[r2SCAN+D3(BJ)] orthorhombic C2Cl4N3P in Cmcm, at 4 GPa: mean atomic volume = 16 Å³ per atom
[hybrid DFT (HSE06)] TiO2-B: mean atomic volume = 12 Å³ per atom [measured: TiO2 (P42/mnm): volume 10.41 Å³/atom (diffraction)]